First-principles data

GePt7Si (No. 156) by PW91 (remark: doubtful: it includes the strain energy of another functional's geometry) → ΔEf -0.2 eV atom⁻¹
Cu2PdSn (No. 187) by PET-OMat-S (machine-learned potential) → ΔEf 0.0 eV atom⁻¹
AlGa2O6Sc (No. 146), R3 ordering, 23% unlike pairs by DFT (PBE) → ΔEf -2.5 eV atom⁻¹
Ag2GaAlS4 (Ama2) by DFT-LDA (remark: doubtful: it includes the strain energy of another functional's geometry) → ΔEf -0.7 eV atom⁻¹
WReSeTe3 (P3m1) by rev-vdW-DF2 → ΔEf 0.0 eV atom⁻¹
Ba4MoO16V6 (No. 42) by PBE+U → ΔEf -2.6 eV atom⁻¹
AgMg (No. 156) by DFT (PBEsol) → ΔEf -0.1 eV atom⁻¹ [experiment: AgMg (Pm-3m): formation enthalpy = -36.9 kJ/mol (at 273 K, by solution calorimetry)]
LaNbO6Pb2 (No. 25) by MACE-MPA-0 (machine-learned potential) → ΔEf -2.3 eV atom⁻¹